DFT results

We ran GGA-PBE on a (010)-oriented surface of cotunnite-type BaCl2 (7.1 Å slab) and found that its mean nearest-neighbour (NN) spacing is 3.032 Å, its slab thickness between the outermost nuclei is 6.884 Å and its smallest interatomic separation is 2.964 Å. When an indium substitutional on tungsten (site 2 of 2) in W3MoSe8 (Imm2, No. 44) (1/6 substitution) is calculated with HSEsol, the calculated energy of the lowest unoccupied state relative to the highest occupied state is 0.147 eV and the largest single-site spin moment (m_max) is 0.430 μB. When LiMg3Ag4 (Im-3m, No. 229) is calculated with GGA-PBE, the calculated energy band gap is 0.00 eV. When a (001)-oriented surface of CdSb (Pbca, No. 61) (4.3 Å slab) is calculated with WC, the electron affinity (EA) is 3.26 eV. When a (10-10)-oriented surface of 4H-SiC (10.7 Å thick hydrogen-passivated film) is calculated with GGA-PBE, the electron affinity (EA) is 2.12 eV. We ran rev-vdW-DF2 on a neutral S vacancy in Zr2CS MAX phase (P63/mmc) (32-atom cell, from the pure elements) (remark: doubtful: it includes the strain energy of another functional's geometry) and found that its E_f is 4.64 eV. When a (001)-oriented surface of RuNiGe2 (P21/m, No. 11) (18.9 Å slab) is calculated with GGA-PBEsol, the average DOS within approximately ±0.2 eV of the Fermi level is 0.404 states/eV per atom. When a sheet of CrOCl is calculated with GGA-PBE, the largest single-site spin moment (m_max) is 3.064 μB. We ran GGA-PBE on Ag2AlGaTe4 (I-4, No. 82) and found that its calculated largest energy gap near the Fermi level is 0.570 eV and its calculated energy of the lowest unoccupied state relative to the highest occupied state is 0.570 eV. We ran RPBE on a (11-20)-oriented surface of Cu2AsBr (P3m1, No. 156) (3.5 Å slab) (remark: doubtful: it includes the strain energy of another functional's geometry) and found that its E_surf is 0.23 J m⁻². We ran HSE06@PBE on Cs3ZnBr5 (I4/mcm, No. 140) and found that its calculated largest energy gap near the Fermi level is 5.020 eV and its calculated energy of the lowest unoccupied state relative to the highest occupied state is 5.020 eV. We ran r²SCAN on a neutral missing gallium atom in GaAs (Cmc21, No. 36) (32-atom simulation cell, +1% equibiaxial strain parallel to (10-10)) and found that its calculated largest energy gap near the Fermi level is 0.742 eV and its calculated energy of the lowest unoccupied state relative to the highest occupied state is 0.000 eV. Experiment gives undoped GaAs (phase not stated) a band gap of 1.42 eV (298 K, direct, intrinsic). We ran RPBE on a (10-10) film of SnCu (about 11 Å thick, with Bi for the outermost Sn) and found that its electron work function is 3.85 eV. When the (0001) surface of alpha-quartz GeO2 (P3221) (9.6 Å film) is calculated with HSE06@PBE, the IP is 9.65 eV. When a (010)-oriented surface of Zn2NCl (Pna21, No. 33) (10.9 Å slab) is calculated with HSE06, the calculated energy band gap is 3.41 eV. In experiments on bulk Zn2NCl (Pna21), the band gap is 3.21 eV. We ran GGA-PBEsol on a phosphorus substitutional on carbon (next to 6 Zr) in Al4Zr3C6 (R-3m, No. 166) (4.17% P-doped) and found that its lattice parameter a is 3.345 Å, its c lattice constant is 49.18 Å, its mean dopant-site bond length (CN = 6) is 2.469 Å and its ΔV/V (per-atom volumes) is 1.720 %. When a (11-20)-oriented surface of BAlNP (R3m, No. 160) (7.9 Å slab) is calculated with HSE06@PBE, the calculated energy band gap is 1.76 eV. We ran GGA-PBE on a (001) film of TiAl4 (t_film ≈ 10 Å, surface ∥ parent {310}_cubic) and found that its electron work function is 3.79 eV. When a (001)-oriented surface of Sc3Ga2N5 (C2/m, No. 12) (19.7 Å slab) is calculated with GGA-PBE, the electron affinity (EA) is 4.00 eV. When a (001)-oriented surface of Ga2Al2GeO8 (C2/m, No. 12) (15.2 Å slab) is calculated with r²SCAN, the mean nearest-neighbour (NN) spacing is 1.818 Å, the slab thickness between the outermost nuclei is 14.52 Å and the smallest interatomic separation is 1.731 Å. When a zinc substitutional on cobalt in CoTe2 (Pnnm, No. 58) (1/8 substitution) is calculated with GGA-PBEsol, the ΔE_sub is 0.72 eV. We ran GGA-PBE on a (010)-oriented surface of NbW2Mo (Imm2, No. 44) (4.5 Å slab) and found that its electron work function is 4.48 eV. We ran HSE06@PBE on the (001) surface of rock-salt RbF (Fm-3m) (11.2 Å film) and found that its electron affinity (EA) is 0.67 eV. When PtTeSe (P3m1, No. 156) is calculated with LDA (remark: doubtful: it includes the strain energy of another functional's geometry), the enthalpy of mixing ΔH_mix from the P-3m1 end members PtSe2 and PtTe2 is 5.269 meV per atom.